rock-salt RbF, under uniaxial strain of -1% in the [001] direction by DFT (PBEsol) → V/N 21.9 Å³/atom; vs measured: unstrained RbF (Fm-3m): volume 22.43 Å³/atom (diffraction)
Ca2LaPt2PdGa3 (Amm2) by DFT (PBEsol) → bulk modulus 73 GPa
CaCr2S4 (#10), 120° magnetic spiral by hybrid DFT (HSE06) → magnetic moment 0.00 μB per atom
Sc3S (#63), under uniaxial strain of -1.5% in the [010] direction by DFT (r2SCAN) → first-shell Sc bond distance (max.) 2.804 Å, mean lateral strain ε_lat 0.328 %